DFT results

crystal, symmetry, case, theory, remark, result, experimental value
orthorhombic ScAu2Ga, Amm2, -, r2SCAN meta-GGA, -, D_calc 11.28 g cm⁻³; formation energy with respect to competing phases 132 meV per atom; crystal binding energy relative to isolated atoms 3.99 eV per atom; N(E_F) 0.41 per eV per atom, -
orthorhombic CuO2, Pnnm, -, r2SCAN+U+rVV10, -, K_0 128 GPa, -
rhombohedral PdHf8As4Te8, R-3m, -, r2SCAN meta-GGA, -, formation energy from the elements -0.99 eV per atom, -
orthorhombic Zr2Mn3Al9, Cmcm, -, r2SCAN meta-GGA, -, maximum on-site magnetic moment 2.92 μB; μ_0M 0.00 T; absolute spin polarisation at the Fermi level 0.00 %; FM stabilisation energy against the most favourable competing order -70 meV per magnetic atom, -
tetragonal CoZn3(114) surface, I4/mmm, -, r2SCAN+rVV10, -, vacuum work function 4.61 eV, -
monoclinic FeAl(AsO4)2, C2, -, PBEsol with ACBN0's U's, -, average ACBN0 Hubbard U on the p orbitals of the most electronegative anion 7.7 eV, -
trigonal Ba2ZrNbO6, P-3, "neutral V_Zr defect, Zr-rich limit", r2SCAN meta-GGA, -, defect formation energy 2.35 eV, -
hexagonal Sm2IrB3, P6/mmm, -, r2SCAN meta-GGA, -, formation energy from the elements -0.47 eV per atom, -
rhombohedral Cu3HfTa3O12, R-3, -, r2SCAN meta-GGA, -, V/N 11.5 Å³ per atom, -
monoclinic NaCuS2, C2/m, -, r2SCAN meta-GGA, -, G-modulus 13 GPa; Young's modulus E 35 GPa, -
Yb2ScTaO6, P21/c, "neutral O vacancy, O-rich", r2SCAN meta-GGA, -, defect formation energy 6.80 eV, -
MgZnBe2Te4, Pc, -, derived from a search for surface states (r2SCAN), may differ on a face or cut of like energy, bulk bandgap retention at the surface with a semilocal functional 96 %, -
monoclinic MgBe2F6, C2, -, HSEsol, -, calculated VBM–CBM gap 9.66 eV, -
GaAl3O6, R-3, -, HSE06 hybrid DFT, -, calculated smallest direct gap 6.92 eV; bandgap calculated with spin–orbit coupling (SOC) 6.86 eV, "GaAl3O6 (alloy, R-3c): band gap = 7.88 eV (film, XPS energy-loss onset)"
hexagonal ScZr2SnN2(10-10) surface, P63/mmc, -, r2SCAN meta-GGA, -, vacuum work function 3.29 eV, -
orthorhombic CaTiO3, -, -, DD-r2SCANH, -, E_g^dir − E_g (DD-r2SCANH) 0.00 eV, -
monoclinic Cu2HgSiTeS3, Cm, -, HSE06 hybrid DFT, -, calculated smallest direct gap 1.34 eV; bandgap calculated with spin–orbit coupling (SOC) 1.24 eV; D_calc 5.58 g cm⁻³; formation energy with respect to competing phases 82 meV per atom, -
orthorhombic YAsS, Cmce, -, HSE06 hybrid DFT, -, calculated VBM–CBM gap 0.00 eV, -
tetragonal BaNi2P4(312) surface, -, spin polarization neglected, r2SCAN meta-GGA, -, surface formation energy 0.76 J/m^2, -
orthorhombic LiMgVO4, Cmcm, -, "derived from HSE06, and from the study of self-trapping (r2SCAN+rVV10, with the carrier's self-interaction removed)", -, calculated bandgap minus the depth of the self-trapped hole (STH) level 3.43 eV, -
CuInSeS, I212121, -, HSE06 hybrid DFT, -, formation energy from the elements -0.61 eV per atom, -
orthorhombic Zn2OH(OH), Pmn21, -, r2SCAN meta-GGA, -, D_calc 4.29 g cm⁻³; formation energy with respect to competing phases 52 meV per atom; crystal binding energy relative to isolated atoms 3.25 eV per atom, -
orthorhombic BiPtTe(010) surface, Pca21, -, "BEEF-vdW, on RPBE's structures", -, BEEF-vdW hydrogen adsorption energy E_ads 0.21 eV; BEEF-vdW adsorption energy of CO -0.42 eV; BEEF-vdW adsorption energy difference E_ads(H) − E_ads(CO) 0.63 eV, -
tetragonal RhPb2, I4/mcm, -, r2SCAN meta-GGA, -, K_0 92 GPa, -
rhombohedral GdSc15O24, R-3, -, r2SCAN meta-GGA, the magnetic order is undecided, net magnetic moment μ 0.17 Bohr magnetons per atom, -
tetragonal Hf18Si19, P-4m2, -, DFT-LDA, -, weighted surface energy of the Wulff shape 1.69 J/m^2; area fraction of the dominant facet family in the Wulff shape 40 %; Wulff shape flatness 1.41; degree of elongation of the equilibrium particle shape 1; sphericity of the Wulff shape 0.84; formation energy of a 5 nm nanoparticle -0.597 eV per atom, -
hexagonal TlLaTe2, P63/mmc, -, r2SCAN+rVV10, -, calculated smallest direct gap 2.09 eV, -
orthorhombic SmPt2Ge(100) surface, Pnma, -, DFT-LDA, -, vacuum work function 3.10 eV, -
Li2Ni23O24, R-3m, -, r2SCAN+U, -, V/N 9.1 Å³ per atom, -
Al3TaN4, P63mc, (11-21) surface, r2SCAN meta-GGA, may be polar, surface formation energy 2.13 J/m^2, -
orthorhombic In3SbS2(121) surface, Pmn21, -, r2SCAN+rVV10, -, surface formation energy 0.46 J/m^2, -
hexagonal La2Tl, P-6m2, -, r2SCAN meta-GGA, -, net magnetic moment μ 0.00 Bohr magnetons per atom, -